Computed values

Task: estimate the r2SCAN result for monoclinic gold gallium sulfide Au2GaS3 (Cc, no. 9).
Answer: calculated band gap 0.00 eV

Q: What does LDA give for Mo8Ni (I4/mmm)?
A: The density of states within about 0.2 eV of the Fermi level is 1.115 states/eV per atom.

Task: estimate the MACE-MPA-0 (machine-learned potential) result for orthorhombic Ir-Ni-Cu-Au compound IrNi5CuAu (Immm, no. 71).
Answer: volume 12.4 Å³/atom

Q: What does PBE0 give for LaNi2S4 (I41/a) (spins ferromagnetic)?
A: The volume is 19.4 Å³/atom.

Q: What does rSCAN give for wurtzite BP (+4.5% shear strain between [1-100] and [11-20])?
A: The mean electron mass is 0.31 m_e.
In experiments on unstrained BP (zincblende, F-43m), the electron mass is 0.67 m_e (300 K).

Task: estimate the SCAN result for orthorhombic Ge2MoSi4W2 (Fmm2, no. 42).
Answer: density of states within about 0.2 eV of the Fermi level 0.076 states/eV per atom

Task: estimate the MACE-MPA-0 (machine-learned potential) result for Co2Si (Fm-3m).
Answer: energy of formation -0.22 eV/atom
As measured, Co2Si (Pnma) has a formation enthalpy of -115 kJ/mol, or -0.399 eV/atom (298 K).

Task: estimate the PBEsol result for In2GeSTe2 (P3m1).
Answer: energy of formation -0.23 eV/atom

Task: estimate the RS-DDH result for rhombohedral C3H12AlN (R3m, no. 160).
Answer: calculated band gap 8.66 eV

Q: What does r²SCAN+D3(BJ) give for monoclinic S3SeTe4V4 (Cm, no. 8)?
A: The calculated band gap is 0.00 eV.

Q: What does HSE06 give for Al2O3 (P63/mmc)?
A: The volume is 9.0 Å³/atom.
Experimentally, Al2O3 (R-3c) has a volume of 8.47 Å³/atom (diffraction).

Q: What does LDA give for tetragonal barium palladium antimonide BaPd2Sb2 (I4/mmm, no. 139) (+2.4% uniaxial strain along [100])?
A: The volume is 24.0 Å³/atom.

Q: What does TPSS give for RuO2 (P42/mnm) (+2.25% shear strain between [100] and [001])?
A: The density of states within about 0.2 eV of the Fermi level is 0.542 states/eV per atom.

Task: estimate the HSE06 result for monoclinic Al-Ni compound AlNi (C2/m, no. 12) (+3% biaxial strain in the (001) plane).
Answer: density of states within about 0.2 eV of the Fermi level 0.305 states/eV per atom

Task: estimate the r2SCAN result for Y5HfN6 (C2/m).
Answer: energy of formation -1.99 eV/atom

Q: What does PET-OMat-S (machine-learned potential) give for monoclinic Cu-Pt-Zn compound Cu3PtZn (C2/c, no. 15) (remark: without LO-TO splitting)?
A: The top optical phonon is 230 cm-1.

Task: estimate the r2SCAN result for hexagonal PoZr (P63/mmc, no. 194) (+1% uniaxial strain along [1-100]).
Answer: volume 26.2 Å³/atom
When unstrained PoZr (P63/mmc) is measured, the volume is 24.30 Å³/atom (diffraction).

Q: What does PBEsol give for TaNi2Mo8 (C2/m)?
A: The lowest optical phonon at the zone centre (negative if imaginary) is 104.6 cm⁻¹.

Q: What does optB88-vdW give for rhombohedral In-Cd compound In4Cd3 (R-3m, no. 166)?
A: The calculated band gap is 0.00 eV.

Task: estimate the r2SCAN result for Ti4GaC3 (P63/mmc) (+1% biaxial strain in the (0001) plane).
Answer: density of states within about 0.4 eV of the Fermi level 0.242 states/eV per atom, energy relative to the unstrained cell 3.297 meV/atom and mean in-plane stress, positive in tension 4.447 GPa

Q: What does HSE06 give for monoclinic Se3SnTeZr (Pm, no. 6)?
A: The density of states within about 0.2 eV of the Fermi level is 0.128 states/eV per atom.

Q: What does PBEsol give for orthorhombic calcium gallium phosphide Ca5Ga2P4 (Cmce, no. 64) (at 2 GPa)?
A: The density of states within about 0.4 eV of the Fermi level is 0.215 states/eV per atom.

Task: estimate the r2SCAN result for monoclinic As2Ge4K4PSb (Cm, no. 8).
Answer: energy of formation -0.36 eV/atom

Q: What does PBEsol give for monoclinic CuSTeY (P21/c, no. 14)?
A: The bulk modulus is 74 GPa.